Relaxed structures from a DFT study of B on O's site in PbZrO3 (Pbam)

They can include metastable forms and reference structures, such as a clean host or a free molecule. Learned potentials proposed many of the starting structures, and made any amorphous part.

A periodic cell (BO47Pb16Zr16, charge -1), relaxed in DD-RSH-CAM with forces of up to 0.15 eV/Å left:
80
Lattice="-5.9157 0 8.2202 5.9157 0 8.2202 0 11.8259 0" pbc="T T T"
O -0.17 8.943 1.672
O 0.206 2.788 2.03
Zr 1.358 4.536 2.241
O -0.064 11.758 2.267
B -0.057 6.132 3.127
Pb -1.678 4.343 3.789
O -0.958 7.022 3.821
Pb 1.132 1.493 3.98
O -1.319 1.67 4.088
Pb 1.798 7.321 4.082
O 1.309 10.198 4.083
O 1.892 3.888 4.155
Pb -1.051 10.43 4.274
O 3.022 5.893 5.774
O -2.956 8.803 5.903
O -0.075 11.765 5.888
O -2.951 0.009 5.953
O -2.891 5.862 6.017
O 2.918 0.085 6.085
Zr -1.561 1.491 6.142
Zr 1.452 4.403 6.116
Zr -1.51 7.309 6.136
Zr 1.617 10.347 6.143
Zr -4.306 10.366 6.142
Zr 4.364 1.485 6.199
Zr 4.417 7.403 6.154
O -0.11 8.972 6.234
O 0.165 2.844 6.279
O 0.166 6.006 6.255
O 3.167 3.104 6.423
O 3.013 8.927 6.355
O -2.878 2.991 6.494
Pb 1.12 7.096 8.135
O -1.423 7.378 8.132
Pb -1.119 10.162 8.058
Pb 4.877 10.288 8.112
O -1.187 1.247 8.208
O 4.72 1.351 8.227
Pb 1.123 1.558 8.175
Pb -4.72 1.829 8.244
O 1.76 4.669 8.176
O 4.379 7.126 8.187
O -4.617 10.563 8.162
O 1.161 10.662 8.185
Pb -1.966 4.326 8.271
Pb 4.096 4.386 8.297
O -4.318 4.543 8.3
Pb -4.768 7.29 8.76
O -0.192 9.053 9.985
O 0.175 2.835 10.053
O -2.775 3.06 10.07
O 3.166 3.117 10.13
O 0.096 6.031 10.081
Zr 4.133 7.496 10.127
O -3.161 8.71 10.162
Zr -4.369 10.389 10.248
Zr 1.46 10.419 10.241
O 2.845 0.077 10.32
Zr -1.55 1.442 10.25
Zr 4.341 1.382 10.256
Zr 1.379 4.462 10.293
Zr -1.473 7.444 10.25
O 2.773 8.878 10.26
O -3.002 0.036 10.37
O 2.959 5.864 10.408
O -2.835 5.884 10.546
O -0.043 0.023 10.652
O -1.331 1.818 12.338
O 1.377 4.224 12.309
Pb -1.757 4.341 12.336
O -1.144 7.64 12.282
O 1.168 10.006 12.305
Pb 1.061 1.619 12.398
Pb -1.12 10.418 12.376
Pb 1.277 7.575 12.561
O -0.032 11.782 14.06
O 0.071 5.992 14.282
Zr 1.431 4.532 14.358
O 0.196 2.838 14.525
O -0.042 8.922 14.534

A periodic cell (BO47Pb16Zr16, charge -2, net moment 1 μB), relaxed in DD-RSH-CAM:
80
Lattice="-5.9157 0 8.2202 5.9157 0 8.2202 0 11.8259 0" pbc="T T T"
O 0.276 2.72 1.84
O -0.267 9.1 1.866
B -0.013 5.904 2.026
O 0 11.819 2.411
Pb -1.535 4.707 3.735
Pb 1.498 7.194 3.728
O -1.266 1.691 4.113
O 1.636 4.179 4.081
O -1.685 7.729 4.119
O 1.268 10.095 4.123
Pb 1.093 1.413 4.178
Pb -1.093 10.467 4.154
O -2.987 5.947 5.823
O 0.012 11.821 5.822
O 3.006 5.863 5.887
O -0.01 5.914 6.014
O -2.948 0.013 6.087
Zr -1.557 1.486 6.148
O 3.064 3.011 6.121
O 2.966 11.792 6.073
Zr 4.338 1.47 6.155
Zr 1.442 4.462 6.202
Zr -1.451 7.376 6.218
O -3.091 8.793 6.197
Zr 1.561 10.332 6.154
Zr -4.331 10.354 6.169
O 0.176 2.824 6.352
O -2.822 3.029 6.41
O -0.16 8.977 6.409
O 2.841 8.784 6.464
Pb -4.776 1.451 8.063
Pb -1.693 4.331 8.138
Pb 4.776 10.361 8.071
O -1.135 1.226 8.198
O 4.707 1.217 8.215
Pb 1.161 1.641 8.206
O 1.645 4.595 8.22
O -3.983 4.689 8.198
O -1.717 7.163 8.228
Pb 1.748 7.484 8.153
Pb -1.143 10.202 8.227
O -4.712 10.612 8.223
O 1.149 10.622 8.201
O 4.086 7.122 8.254
Pb 4.526 4.665 8.472
Pb -4.422 7.083 8.467
O -2.638 3.035 9.962
O 2.634 8.789 9.966
O 0.284 2.742 10.108
O -0.268 9.047 10.079
O 3.277 3.208 10.221
O -3.272 8.617 10.237
Zr -1.519 1.363 10.26
Zr 4.393 1.492 10.274
Zr -4.294 4.211 10.264
Zr 1.417 4.491 10.273
O -0.016 5.895 10.295
Zr -1.42 7.331 10.29
Zr 4.299 7.635 10.319
Zr -4.389 10.339 10.281
Zr 1.519 10.463 10.262
O 2.951 0.049 10.355
O -2.954 11.781 10.354
O -0.011 11.808 10.543
O -2.865 5.852 10.64
O 2.822 5.994 10.677
O -1.266 1.726 12.31
Pb 1.069 1.654 12.297
O 1.374 4.136 12.339
O 1.281 10.092 12.317
O -1.366 7.643 12.359
Pb -1.053 10.189 12.355
Pb -1.822 4.441 12.535
Pb 1.791 7.401 12.546
O -0.003 11.819 14.196
Zr 1.491 4.434 14.332
Zr -1.464 7.368 14.36
O 0.02 5.91 14.507
O 0.185 2.825 14.575
O -0.193 9.013 14.558

A periodic cell (BO47Pb16Zr16, charge -3), relaxed in DD-RSH-CAM:
80
Lattice="-5.9157 0 8.2202 5.9157 0 8.2202 0 11.8259 0" pbc="T T T"
O -0.257 9.107 1.85
O 0.266 2.706 1.861
B 0.001 5.91 2.046
O -0.002 11.819 2.404
Pb -1.433 4.718 3.74
Pb 1.432 7.093 3.751
O -1.275 1.677 4.113
O 1.702 4.101 4.101
O -1.696 7.722 4.102
O 1.277 10.138 4.113
Pb 1.093 1.383 4.158
Pb -1.089 10.444 4.155
O 0 11.821 5.829
O 0.004 5.911 5.915
O 3.005 5.855 5.857
O -3 5.965 5.856
O -2.959 0.023 6.087
Zr -1.556 1.489 6.148
Zr 1.56 10.336 6.147
O 2.965 11.797 6.082
Zr 4.336 1.485 6.164
O 3.047 2.989 6.185
Zr 1.466 4.455 6.212
Zr -1.459 7.364 6.215
O -3.051 8.823 6.183
Zr -4.329 10.34 6.168
O 0.168 2.827 6.347
O -2.833 3.026 6.426
O 2.837 8.797 6.432
O -0.163 8.99 6.357
Pb -4.776 1.445 8.055
Pb 4.78 10.379 8.06
O -1.143 1.245 8.204
O 4.716 1.201 8.218
Pb 1.162 1.683 8.199
Pb -1.719 4.304 8.164
O 1.587 4.583 8.224
O -4.012 4.652 8.217
O -1.591 7.223 8.225
O 4.017 7.167 8.216
Pb 1.724 7.524 8.165
Pb -1.153 10.143 8.201
O -4.709 10.624 8.218
O 1.148 10.586 8.202
Pb 4.549 4.764 8.504
Pb -4.546 7.068 8.515
O -2.595 3.054 9.983
O 2.608 8.777 9.974
O 0.283 2.747 10.115
O -0.269 9.065 10.1
O 3.24 3.171 10.219
O -3.232 8.652 10.216
Zr -1.513 1.363 10.258
Zr 4.383 1.492 10.273
Zr -4.336 4.203 10.287
Zr 1.433 4.493 10.289
O -0.005 5.905 10.332
Zr -1.429 7.335 10.291
Zr 4.338 7.618 10.291
Zr -4.379 10.328 10.275
Zr 1.516 10.459 10.259
O 2.955 0.036 10.351
O -2.958 11.79 10.352
O 2.843 5.987 10.645
O -0.002 11.82 10.566
O -2.842 5.836 10.651
O -1.278 1.739 12.318
Pb 1.059 1.662 12.322
O 1.283 10.081 12.319
Pb -1.05 10.18 12.346
O 1.343 4.161 12.357
O -1.337 7.66 12.358
Pb -1.814 4.448 12.466
Pb 1.821 7.385 12.485
O 0 11.818 14.191
Zr 1.488 4.45 14.344
Zr -1.485 7.372 14.343
O 0.193 2.814 14.57
O 0.003 5.912 14.562
O -0.19 9.009 14.568

A periodic cell (BO47Pb16Zr16, charge -4, net moment 1 μB), relaxed in DD-RSH-CAM with forces of up to 0.15 eV/Å left:
80
Lattice="-5.9157 0 8.2202 5.9157 0 8.2202 0 11.8259 0" pbc="T T T"
O 0.208 2.775 1.817
O -0.296 9.137 1.88
B 0.026 5.941 2.132
O 0.064 0.039 2.348
Pb -1.262 4.714 3.887
Pb 1.237 7.145 3.951
Pb 1.096 1.369 4.137
O -1.221 1.677 4.111
O 1.465 4.05 4.147
O -1.465 7.848 4.137
O 1.253 10.136 4.112
Pb -1.115 10.378 4.134
O -0.014 5.934 5.806
O -3.018 5.975 5.772
O 0.037 0.028 5.872
O 2.965 5.903 5.89
O -2.962 0.029 6.056
Zr 4.376 7.362 6.134
O 3.005 11.775 6.067
Zr -1.541 1.5 6.171
Zr 4.322 1.51 6.188
Zr -4.343 4.422 6.161
Zr 1.543 4.426 6.22
Zr -1.532 7.394 6.214
Zr -4.314 10.334 6.188
Zr 1.552 10.356 6.161
O 2.962 2.935 6.319
O -2.871 2.998 6.298
O -2.972 8.891 6.29
O 2.83 8.807 6.396
O -0.136 8.988 6.402
O 0.116 2.873 6.459
Pb 1.698 7.513 8.145
Pb 4.77 10.375 8.129
O -1.209 1.181 8.201
O 4.701 1.187 8.232
Pb -4.795 1.515 8.195
Pb 1.088 1.625 8.248
O -4.042 4.599 8.194
O -1.478 7.145 8.235
O 4.047 7.224 8.217
Pb -1.13 10.191 8.192
O -4.714 10.593 8.225
O 1.19 10.593 8.205
O 1.507 4.779 8.253
Pb -1.609 4.348 8.403
Pb 4.714 4.822 8.576
Pb -4.648 6.989 8.587
O -2.746 2.91 9.923
O 0.052 2.975 9.957
O 2.622 8.783 9.966
O -0.228 9.055 10.094
O 2.989 2.952 10.241
O -3.168 8.692 10.192
Zr -1.511 1.354 10.302
Zr 4.364 1.47 10.289
Zr 1.541 4.424 10.272
Zr -1.508 7.415 10.281
Zr -4.368 10.326 10.273
Zr 1.511 10.446 10.287
O 0.117 0.129 10.443
Zr -4.264 4.234 10.399
Zr 4.281 7.608 10.363
O 3.074 11.731 10.373
O -2.924 11.753 10.378
O -2.716 5.707 10.48
O 0.015 5.943 10.667
O 2.815 6.021 10.749
O -1.253 1.713 12.338
O 1.259 4.077 12.339
Pb -1.211 4.63 12.335
O -1.454 7.732 12.345
O 1.272 10.165 12.334
Pb 1.463 7.176 12.375
Pb 1.111 1.541 12.549
Pb -1.083 10.166 12.501
O -0.002 5.931 13.95
O 0.019 0.021 14.189
O -0.221 9.044 14.493
O 0.187 2.807 14.557

A periodic cell (BO47Pb16Zr16, charge -5), relaxed in DD-RSH-CAM:
80
Lattice="-5.9157 0 8.2202 5.9157 0 8.2202 0 11.8259 0" pbc="T T T"
O 0.238 2.744 2.114
B -0.004 5.91 2.065
O -0.243 9.101 2.138
O 0.058 0.066 2.232
Pb -1.342 4.615 3.692
Pb 1.335 7.064 3.753
Pb 1.085 1.351 3.896
O -1.234 1.49 4.15
O 1.556 4.176 4.154
O -1.558 7.783 4.16
Pb -1.114 10.133 4.215
O 1.245 10.392 4.171
O 3.041 5.875 5.947
O -3.032 5.976 5.923
O 0.005 5.956 5.939
Zr -1.581 1.448 6.122
O -3.008 0.039 6.228
Zr 4.341 1.573 6.165
Zr 1.513 4.481 6.174
Zr -1.518 7.307 6.178
O -0.166 9.064 6.207
Zr -4.344 10.273 6.154
Zr 1.589 10.382 6.162
O 0.075 0.103 6.344
O 2.884 2.882 6.305
O -2.875 3.016 6.31
O 2.88 8.825 6.327
O -2.918 8.935 6.269
O 3.047 11.774 6.282
O 0.061 2.929 6.39
Pb -4.758 1.346 7.918
Pb 1.119 1.598 7.93
Pb 4.722 10.459 7.857
Pb -1.642 4.008 8.119
Pb 1.719 7.725 8.116
Pb -1.18 10.026 8.092
O -1.378 7.488 8.237
O 1.259 10.183 8.236
O 4.643 1.37 8.261
O -1.339 1.63 8.252
O -3.981 4.457 8.26
O 1.469 4.602 8.251
O 4.007 7.348 8.252
O -4.626 10.468 8.259
Pb 4.722 4.904 8.448
Pb -4.715 6.878 8.46
O 0.007 0.016 10.248
Zr 4.356 1.426 10.244
O -2.58 3.073 10.233
Zr 1.526 4.449 10.224
O 2.585 8.741 10.166
Zr -4.408 10.343 10.245
Zr -1.503 1.355 10.325
O 0.222 2.837 10.299
Zr -4.281 4.184 10.346
Zr -1.512 7.377 10.263
Zr 4.294 7.617 10.332
O -0.236 9.05 10.297
Zr 1.492 10.447 10.32
O 2.97 11.803 10.341
O -3.003 0.031 10.406
O 3.061 2.995 10.422
O -3.021 8.872 10.414
O 0.006 5.927 10.581
O -2.793 5.852 10.73
O 2.824 5.992 10.769
Pb 1.238 1.821 12.14
Pb -1.261 10.02 12.148
Pb -1.397 4.592 12.226
Pb 1.452 7.212 12.281
O -1.214 1.583 12.376
O 1.392 4.088 12.378
O -1.394 7.751 12.365
O 1.232 10.256 12.361
O 0.007 5.921 13.666
Zr 1.444 4.483 14.393
Zr -1.428 7.309 14.375
O 0.006 0.009 14.596
O 0.136 2.861 14.583
O -0.158 8.989 14.563

A periodic cell (BO47Pb16Zr16, charge +1, net moment 2 μB), relaxed in DD-RSH-CAM:
80
Lattice="-5.9157 0 8.2202 5.9157 0 8.2202 0 11.8259 0" pbc="T T T"
O -0.146 8.882 1.703
O 0.238 2.794 2.034
Zr 1.402 4.495 2.191
O -0.088 11.708 2.255
B -0.054 6.149 3.174
O -0.889 6.989 3.797
Pb -1.88 4.255 3.912
Pb 1.115 1.631 4.114
O -1.287 1.658 4.099
Pb 1.903 7.733 4.111
O 1.306 10.099 4.089
O 1.817 4.048 4.163
Pb -1.113 10.507 4.203
O -2.976 5.946 5.834
O -2.977 8.783 5.803
O -0.071 11.717 5.879
O -2.909 11.82 5.976
O 2.94 0.084 6.085
O 2.871 5.983 6.142
Zr -4.296 10.427 6.113
Zr 4.433 1.448 6.189
Zr -1.561 1.514 6.18
O 0.24 2.76 6.214
Zr 1.418 4.453 6.16
Zr -1.499 7.302 6.218
Zr 1.581 10.473 6.161
O -2.837 3.034 6.273
O 3.255 3.152 6.281
O 0.066 5.945 6.301
O 2.831 8.812 6.273
O -0.053 8.852 6.341
Pb 1.52 7.432 7.688
Pb -1.113 10.122 8.135
Pb 4.907 10.208 8.063
O -1.19 1.355 8.217
O 4.721 1.46 8.229
Pb 1.148 1.725 8.244
Pb -4.704 1.883 8.24
O 1.713 4.338 8.215
O 4.284 7.262 8.173
O -1.684 7.432 8.154
O -4.605 10.428 8.156
O 1.191 10.546 8.203
Pb 4.069 4.298 8.254
O -4.332 4.376 8.25
Pb -1.893 4.459 8.503
Pb -4.521 7.414 8.748
O -2.942 5.878 10.139
Zr 4.133 7.537 10.098
O -0.239 9.045 10.069
Zr -1.558 1.421 10.246
O 0.208 2.806 10.161
O -2.754 3.104 10.175
O 3.181 3.085 10.211
O -0.077 5.885 10.181
Zr -1.41 7.396 10.243
O -3.238 8.679 10.227
Zr -4.399 10.444 10.244
O -2.991 0.018 10.339
Zr 4.367 1.399 10.258
Zr 1.37 4.544 10.263
O 2.769 8.869 10.344
Zr 1.482 10.443 10.255
O 2.87 0.073 10.367
O 2.969 5.861 10.416
O -0.065 0.006 10.6
Pb 1.139 1.695 12.226
O -1.322 1.798 12.33
O 1.538 4.159 12.29
O -1.589 7.546 12.287
O 1.184 10.087 12.311
Pb -1.09 10.401 12.333
Pb -1.748 4.159 12.453
Pb 1.489 7.593 12.67
O 0.018 5.901 14.237
O -0.06 11.717 14.172
Zr 1.466 4.467 14.371
Zr -1.41 7.311 14.353
O 0.211 2.819 14.455
O -0.047 8.862 14.45

A periodic cell (BO47Pb16Zr16, charge +1), relaxed in DD-RSH-CAM with forces of up to 0.15 eV/Å left:
80
Lattice="-5.9157 0 8.2202 5.9157 0 8.2202 0 11.8259 0" pbc="T T T"
O -0.208 3.299 2.014
O -0.15 9.144 2.008
O 0.186 0.272 2.088
Pb 1.412 7.37 3.524
Pb -1.886 4.129 3.861
O -1.373 7.696 4.049
Pb 1.165 1.131 4.15
O -1.323 1.733 4.051
O 1.328 10.517 4.087
O 1.248 4.601 4.223
Pb -1.172 10.118 4.283
B 0.042 5.109 4.642
O 0.047 5.878 5.748
O -2.966 5.952 5.88
O 0.04 0.13 5.965
O -2.963 0.08 6.117
Zr 4.404 1.378 6.144
Zr -1.498 1.473 6.148
O -2.893 3.071 6.101
Zr -1.585 7.359 6.095
O -2.906 8.908 6.078
O -0.145 9.084 6.118
Zr -4.323 10.295 6.132
O 2.978 0.005 6.157
Zr -4.376 4.416 6.215
Zr 4.333 7.307 6.185
O 3.041 8.946 6.193
Zr 1.577 10.291 6.165
O 3.066 2.938 6.329
O 3.005 5.88 6.332
O 0.036 3.062 6.41
Zr 1.699 4.296 6.357
Pb -4.613 1.151 8.083
O -1.273 7.492 8.143
Pb 4.695 10.025 8.143
O 4.797 1.595 8.179
O -1.417 1.654 8.226
Pb -1.178 4.033 8.192
Pb 4.654 4.039 8.211
O 4.659 7.63 8.221
Pb -1.158 10.01 8.16
O 1.197 10.504 8.181
O -4.622 10.605 8.175
O -4.525 4.637 8.269
O 1.254 4.757 8.257
Pb 1.383 1.253 8.401
Pb -4.75 7.112 8.453
Pb 1.376 7.108 8.483
O 2.832 2.825 9.721
O 2.97 0.019 10.095
O 2.993 5.968 10.14
O 2.84 8.884 10.083
Zr 4.406 1.402 10.223
O -0.111 3.189 10.192
Zr -1.501 7.31 10.226
O -0.206 9.114 10.214
Zr -4.374 10.37 10.237
O 0.196 0.28 10.254
Zr -1.54 1.383 10.263
Zr -4.326 4.28 10.258
Zr 1.583 4.341 10.306
O 0.185 6.177 10.267
Zr 4.256 7.529 10.294
O -3.146 8.727 10.257
Zr 1.48 10.354 10.254
O -2.868 11.755 10.274
O -2.99 2.916 10.355
O -2.948 5.899 10.409
O -1.224 1.688 12.327
O 1.093 4.649 12.329
O -1.304 7.579 12.324
O 1.335 10.575 12.295
Pb 1.264 1.144 12.413
Pb -1.178 4.089 12.355
Pb -1.273 9.939 12.418
Pb 1.194 7.061 12.505
O 0.208 0.241 14.318
O -0.105 9.131 14.326
O -0.069 3.166 14.386
O 0.131 6.153 14.387

A periodic cell (BO47Pb16Zr16, charge -1), relaxed in DD-RSH-CAM:
80
Lattice="-5.9157 0 8.2202 5.9157 0 8.2202 0 11.8259 0" pbc="T T T"
O -0.071 8.976 1.932
O 0.164 0.328 2.012
O -0.059 3.945 2.012
B -0.389 5.339 2.024
Pb 1.139 6.888 3.936
Pb 1.277 1.062 4.126
O -1.2 1.676 4.053
Pb -1.494 4.408 4.143
O 1.636 4.558 4.095
O -1.542 7.698 4.11
O 1.341 10.57 4.069
Pb -1.455 9.969 4.327
O -2.951 5.972 5.879
O 0.026 5.963 5.924
O -2.967 0.06 5.972
O 3.054 2.99 6.025
O 3.045 8.969 6.008
O 0.165 0.178 6.132
Zr -1.513 1.425 6.087
Zr 1.542 4.379 6.13
O -2.896 8.97 6.083
O -0.123 9.028 6.063
O 2.998 11.821 6.058
Zr 4.365 1.39 6.241
O -2.901 2.977 6.166
Zr -4.36 4.357 6.231
O 3.04 5.876 6.181
Zr -1.472 7.328 6.211
Zr 4.386 7.295 6.155
Zr 1.504 10.239 6.154
Zr -4.41 10.253 6.21
O -0.004 3.077 6.312
Pb 1.164 1.08 8.172
O -1.31 1.569 8.175
Pb -1.24 3.922 8.179
O -4.165 4.624 8.218
O 1.599 4.666 8.22
O -1.406 7.587 8.198
O 4.33 7.654 8.188
O 1.495 10.518 8.17
O -4.458 10.639 8.218
Pb -4.675 1.107 8.294
O 4.631 1.645 8.258
Pb 4.212 4.364 8.296
Pb -4.815 6.921 8.437
Pb -1.455 9.938 8.434
Pb 4.38 9.926 8.431
Pb 1.395 7.082 8.527
O 0.115 0.076 10.085
O 0.013 3.007 10.113
O -0.018 5.964 10.092
O -0.028 8.954 10.106
O -2.756 2.906 10.197
O -2.855 9.002 10.155
O 3.014 9.019 10.166
O -2.961 0.021 10.28
O 2.926 0.079 10.285
Zr -1.468 1.306 10.314
Zr 4.278 1.414 10.282
O 3.13 3.188 10.267
Zr -3.986 4.369 10.278
Zr 1.432 4.36 10.308
O -3.013 6.099 10.337
O 2.584 6.26 10.331
Zr -1.463 7.344 10.324
Zr 4.384 7.29 10.3
Zr -4.396 10.265 10.274
Zr 1.48 10.304 10.3
O -1.239 1.615 12.341
O 1.383 4.651 12.331
O -1.299 7.612 12.328
O 1.329 10.558 12.336
Pb 1.55 7.025 12.503
Pb 1.33 1.109 12.598
Pb -1.318 3.995 12.621
Pb -1.404 9.985 12.64
O -0.028 3.107 14.295
O 0.181 0.227 14.396
O -0.118 9.077 14.366
O 0.107 6.046 14.515
